B3NP2 (P3m1) by DFT (PBEsol) -> c13 65.97 GPa, c33 529.3 GPa, c44 156.9 GPa, Hill-averaged Poisson ratio 0.191, empirically predicted hardness H_V 23.25 GPa, longitudinal wave speed c_L in a polycrystal 11.42 km/s
ReSSe (R3m, #160) by PBE+D3(BJ) -> c13 38.75 GPa, c33 65.12 GPa, c44 18.90 GPa, Hill-averaged Poisson ratio 0.255
Al2SeS (P-6m2, #187) by PBE+D3(BJ) -> c13 9.58 GPa, c33 36.55 GPa, c44 9.24 GPa
Zn6SSe5 (R3, #146) by DFT (PBEsol) -> c13 38.90 GPa, c33 127.8 GPa, c44 24.25 GPa, Hill-averaged Poisson ratio 0.310, longitudinal wave speed c_L in a polycrystal 4.504 km/s, aggregate shear-wave velocity V_S 2.363 km/s
bct Sn (I4/mmm, #139) by DFT (PBEsol) -> c13 53.72 GPa, c33 50.91 GPa, c44 23.05 GPa, Hill-averaged Poisson ratio 0.430, longitudinal wave speed c_L in a polycrystal 2.878 km/s, aggregate shear-wave velocity V_S 1.006 km/s; vs experiment: Sn (I41/amd): Poisson's ratio 0.36, longitudinal speed of sound 3.32 km/s (polycrystal, 295 K), transverse speed of sound 1.594 km/s (293 K)
LaBi2O4Cl (P4/mmm, #123), with the lattice vectors of YBi2O4Cl by DFT (PBEsol) -> c13 56.69 GPa, c33 130.2 GPa, c44 28.24 GPa, Hill-averaged Poisson ratio 0.316, longitudinal wave speed c_L in a polycrystal 4.365 km/s, aggregate shear-wave velocity V_S 2.262 km/s
SnSi5C6 (P3m1, #156) by GFN1-xTB (tight binding) -> c13 82.83 GPa, c33 425.7 GPa, c44 96.18 GPa
NbMoN2 (P-6m2, #187) by DFT (PBEsol) -> c13 217.2 GPa, c33 754.4 GPa, c44 166.5 GPa
Al5PAs4 (R3m) by DFT (PBEsol) -> c13 39.69 GPa, c33 145.7 GPa, c44 35.76 GPa, Hill-averaged Poisson ratio 0.271, empirically predicted hardness H_V 6.133 GPa, longitudinal wave speed c_L in a polycrystal 6.119 km/s
ZrWGe (P3m1, #156) by DFT (PBE) -> c13 127.1 GPa, c33 228.3 GPa, c44 71.07 GPa, unscreened plasma energy averaged over polarisation directions 3.622 eV, bare in-plane plasma frequency ω_p,ab 3.777 eV, intraband plasma energy for polarisation parallel to the c axis 3.289 eV
BiSbSe3 (R3m, #160) by r2SCAN+D4 -> c13 17.36 GPa, c33 32.98 GPa, c44 16.69 GPa
Na2La2Si3O10 (I4/mmm) by DFT (PBEsol) -> c13 93.44 GPa, c33 202.9 GPa, c44 75.53 GPa, Hill-averaged Poisson ratio 0.258, longitudinal wave speed c_L in a polycrystal 7.291 km/s, aggregate shear-wave velocity V_S 4.162 km/s
TiTaSi2 (R-3m, #166) by DFT (PBE) -> c13 121.9 GPa, c33 160.5 GPa, c44 96.75 GPa, unscreened plasma energy averaged over polarisation directions 4.383 eV, bare in-plane plasma frequency ω_p,ab 4.506 eV, intraband plasma energy for polarisation parallel to the c axis 4.126 eV
Al4PAs3 (P-4m2) by PBE+D3(BJ) -> c13 56.48 GPa, c33 114.3 GPa, c44 56.07 GPa, Hill-averaged Poisson ratio 0.261, empirically predicted hardness H_V 6.523 GPa, longitudinal wave speed c_L in a polycrystal 6.262 km/s
Mg3CdZn2Se6 (P3m1) by DFT (PBEsol) -> c13 36.25 GPa, c33 90.52 GPa, c44 14.27 GPa, Hill-averaged Poisson ratio 0.351, longitudinal wave speed c_L in a polycrystal 4.194 km/s, aggregate shear-wave velocity V_S 2.007 km/s
ScGaAl2N4 (P-42m, #111) by DFT (PBEsol) -> c13 151.0 GPa, c33 243.3 GPa, c44 109.5 GPa
HfZrGe2O8 (I-4m2, #119) by DFT (PBEsol) -> c13 142.7 GPa, c33 446.7 GPa, c44 88.09 GPa, Hill-averaged Poisson ratio 0.317, longitudinal wave speed c_L in a polycrystal 7.102 km/s, aggregate shear-wave velocity V_S 3.675 km/s
dhcp Al by DFT (PBEsol) -> c13 56.74 GPa, c33 113.7 GPa, c44 23.83 GPa, Hill-averaged Poisson ratio 0.339, longitudinal wave speed c_L in a polycrystal 6.590 km/s, aggregate shear-wave velocity V_S 3.249 km/s; vs experiment: Al (Fm-3m): Poisson's ratio 0.34 (pure, soft), transverse speed of sound 3.04 km/s (polycrystal, 295 K); Al (phase not stated): longitudinal speed of sound 6.42 km/s (298 K, orientation average)
tetragonal LaC2 (I4/mmm) by PBE+D3(BJ) -> c13 24.29 GPa, c33 385.1 GPa, c44 8.89 GPa
In2TeSe (P63mc, #186) by r2SCAN+D3(BJ) -> c13 10.10 GPa, c33 30.51 GPa, c44 7.91 GPa, Hill-averaged Poisson ratio 0.264
ZrNbC2 (P4/mmm, #123) by DFT (PBEsol) -> c13 109.0 GPa, c33 632.0 GPa, c44 177.3 GPa, Hill-averaged Poisson ratio 0.207, longitudinal wave speed c_L in a polycrystal 8.667 km/s, aggregate shear-wave velocity V_S 5.270 km/s
chalcopyrite LiGaTe2 (I-42d, #122) by DFT (PBEsol) -> c13 25.83 GPa, c33 41.68 GPa, c44 18.65 GPa, Hill-averaged Poisson ratio 0.313, longitudinal wave speed c_L in a polycrystal 3.136 km/s, aggregate shear-wave velocity V_S 1.636 km/s
Mg2HgSeTe2 (I-4m2) by PBEsol+D3 -> c13 39.16 GPa, c33 42.08 GPa, c44 14.69 GPa, Hill-averaged Poisson ratio 0.386, longitudinal wave speed c_L in a polycrystal 3.303 km/s, aggregate shear-wave velocity V_S 1.421 km/s
Sc2Ge2Te5 (P-3m1, #164) by DFT-LDA -> c13 21.79 GPa, c33 61.80 GPa, c44 19.98 GPa
ScInO3 (R3c) by DFT (PBE) -> c13 104.2 GPa, c33 215.3 GPa, c44 65.54 GPa, Hill-averaged Poisson ratio 0.316, longitudinal wave speed c_L in a polycrystal 6.758 km/s, aggregate shear-wave velocity V_S 3.507 km/s
Rb4HgP2 (R-3m, #166) by DFT (PBEsol) -> c13 7.74 GPa, c33 38.37 GPa, c44 5.29 GPa, Hill-averaged Poisson ratio 0.294, longitudinal wave speed c_L in a polycrystal 2.669 km/s, aggregate shear-wave velocity V_S 1.443 km/s
Sc2S2Se (P-3m1) by PBE+D3(BJ) -> c13 14.15 GPa, c33 39.91 GPa, c44 0.65 GPa, Hill-averaged Poisson ratio 0.417
HgZnS2 (P3m1, #156) by DFT (PBEsol) -> c13 48.41 GPa, c33 128.9 GPa, c44 19.71 GPa, Hill-averaged Poisson ratio 0.350, longitudinal wave speed c_L in a polycrystal 3.942 km/s, aggregate shear-wave velocity V_S 1.893 km/s
MgZn2Se3 (P3m1, #156) by DFT (PBEsol) -> c13 36.67 GPa, c33 105.2 GPa, c44 17.35 GPa, Hill-averaged Poisson ratio 0.331, longitudinal wave speed c_L in a polycrystal 4.369 km/s, aggregate shear-wave velocity V_S 2.195 km/s
Na2HCl (R-3m, #166) by PBEsol+D3(BJ) -> c13 16.06 GPa, c33 50.31 GPa, c44 20.31 GPa, Hill-averaged Poisson ratio 0.241, longitudinal wave speed c_L in a polycrystal 4.960 km/s, aggregate shear-wave velocity V_S 2.898 km/s
Al3P2As (P3m1), on the lattice of Ga3P2As by DFT (PBEsol) -> c13 49.11 GPa, c33 164.2 GPa, c44 38.17 GPa
HfTaC2 (P-4m2) by DFT (PBEsol) -> c13 164.2 GPa, c33 282.3 GPa, c44 78.63 GPa, Hill-averaged Poisson ratio 0.345, longitudinal wave speed c_L in a polycrystal 5.213 km/s, aggregate shear-wave velocity V_S 2.534 km/s